[DFT (PBEsol)] Ga5As4Sb in Imm2, (100) surface, 8.2 Å film: E_vac − E_CBM = 4.00 eV
[DFT (PBEsol)] (010)-oriented TiGeSi surface in C2/c, film thickness 16.7 Å: near-Fermi-level density of states (DOS, window half-width ≈ 0.2 eV) = 0.484 states/eV per atom
[r2SCAN meta-GGA] MoN in P31c, point defect Vac_{N}^0 (site 2 of 2), supercell size: 48 atoms: near-Fermi-level density of states (DOS, window half-width ≈ 0.4 eV) = 0.369 states/eV per atom
[PET-OMat-S (machine-learned potential)] Sn6C5Ge in P3m1, point defect P_{Sn} (site 2 of 6), substituted fraction x = 1/18: ΔE_sub = -0.85 eV
[PBE+D3(BJ)] Al2GaB3N3As3 in P-62m: CBM effective mass = 0.26 m_0
[DFT (PBE)] ordered Hf0.5Zr0.5 in P-6m2, point defect Sc_{Zr}, substituted fraction x = 1/18 (remark: doubtful: the average over energy may be far from the value at the Fermi level itself, and can even change the other way): near-Fermi-level density of states (DOS, window half-width ≈ 0.4 eV) = 0.990 states/eV per atom
[DFT (PBEsol)] ordered Sc0.375Ga0.25Al0.375N in Pm: heat of formation = -1.32 eV atom⁻¹
[DFT (PBEsol)] (001)-oriented beta-Co surface, film thickness 8.8 Å: computed band gap E_g = 0.00 eV [observed: bulk Co (A1, Fm-3m): band gap 0 eV (metallic, no gap)]
[r2SCAN+D3(BJ)] 1T-TiS2 (remark: doubtful: the average over energy may be far from the value at the Fermi level itself, and can even change the other way): near-Fermi-level density of states (DOS, window half-width ≈ 0.4 eV) = 0.123 states/eV per atom
[HSE06@PBE] orthorhombic tridymite (SiO2) in C2221: computed minimum direct energy gap = 7.475 eV [observed: SiO2 (P42/mnm): optical gap 8.75 eV (single crystal, 290 K, optical absorption threshold)]
[DFT (PBEsol)] Hf8AlGe3 in P422: near-Fermi-level density of states (DOS, window half-width ≈ 0.4 eV) = 0.535 states/eV per atom
[r2SCAN meta-GGA] TaNbO5 in Amm2: V/N = 13.8 A^3/atom
[DFT (PBEsol)] AlN, (0001) film, about 15 Å thick: E_vac − E_CBM = 1.97 eV
[DFT (PBEsol)] GeSi2N4 in P2_1/m, point defect Sb_{Si} (site 1 of 2), 25% Sb substitution: lattice parameter a = 8.133 angstrom, b lattice parameter = 3.042 angstrom, mean distance between the dopant and its 4 nearest neighbours = 2.058 angstrom
[AM05] ordered In0.5Ga0.25Al0.25N in Pm, point defect In_{Ga}^0, supercell size: 32 atoms: computed maximum gap around the Fermi energy = 0.918 eV, computed energy separation between the highest filled and lowest empty states = 0.918 eV
[HSE06 hybrid DFT] Al3GaP4 in P-43m, neutral Al vacancy, 32-atom cell: computed energy separation between the highest filled and lowest empty states = 0.581 eV
[MACE-MPA-0 (machine-learned potential)] (001)-oriented ordered Ge0.875Si0.125 surface in C2/m, slab thickness 8.0 Å, H-passivated: surface energy referenced to the bulk and molecular H2 = 0.315 J/m^2
[DFT (PBE)] Al4As3F3 in Cm: V/N = 18.6 A^3/atom
[DFT (PBE)] Li2ZrWO6 in R3, point defect Li_{W}^0, supercell size: 40 atoms: total spin moment per cell = 5 μB, largest atomic spin magnetic moment = 0.747 μB
[GLLB-SC] CaCl2 in R-3m: computed minimum direct energy gap = 9.165 eV [observed: CaCl2 (Pnnm): band gap 10.5 eV (single crystal, XPS and quantum yield)]
[DFT (PBE)] FeB-type TiSi in Pnma, vanadium substitutional on Ti, 12.5% V substitution: lattice parameter a = 6.478 angstrom, b lattice parameter = 3.641 angstrom, cell parameter along the c axis = 4.984 angstrom, mean distance between the dopant and its 7 nearest neighbours = 2.591 angstrom, volumetric strain based on volume per atom = -1.504 %
[DFT (PBEsol)] Ti2ZrNbSi8 in Cm: near-Fermi-level density of states (DOS, window half-width ≈ 0.4 eV) = 0.340 states/eV per atom, excess enthalpy over a mechanical mixture of Amm2 TiNbSi4 and Amm2 TiZrSi4 = 2.497 meV/atom
[HSEsol] ordered Hf0.75Zr0.25PtGe in P-43m: computed band gap E_g = 1.59 eV
[DFT (PBEsol)] ZrPtSi2 in Pmc21, (010) surface, 13.8 Å film: work function = 3.07 eV
[SevenNet-l3i5 (machine-learned potential)] ordered Si0.5Ge0.5 in P1, point defect Si_{Ge}^0 (site 1 of 5), supercell of 30 atoms, under silicon-rich conditions: defect formation enthalpy ΔH_f = 0.04 eV
[revPBE] (010)-oriented VSi surface in Amm2, film thickness 10.5 Å: work function = 3.96 eV
[PBE+D3(BJ)] As2Se3 in P2_1/c, 2D slab, 1-layer: cleaving energy = 0.43 J/m^2
[r2SCAN meta-GGA] cubic Laves phase Mg2Pr: near-Fermi-level density of states (DOS, window half-width ≈ 0.4 eV) = 1.700 states/eV per atom, spin polarization ratio near the Fermi energy = 57.09 %, largest atomic spin magnetic moment = 2.477 μB [observed: ordered moment 2 μB (for Pr, neutron powder diffraction)]
[DFT-LDA] B2 KCl in Pm-3m, (110) surface, 13.2 Å film (remark: doubtful: it includes the strain energy of another functional's geometry): surface energy σ = 0.29 J/m^2 [observed: KCl (Fm-3m): surface energy 0.11 J/m² (298 K)]
[HSE06 hybrid DFT] B1 ZnO: computed band gap E_g = 2.67 eV [observed: ZnO (phase not stated): band gap 3.35 eV (bulk literature value)]
[r2SCAN meta-GGA] Ga4Al2P3N3 in C222: V/N = 15.1 A^3/atom
[DFT (PBEsol)] (111)-oriented CaF2-type CoSi2 surface, film thickness 9.2 Å: work function = 5.19 eV [observed: CoSi2 (Fm-3m): work function 4.4 eV]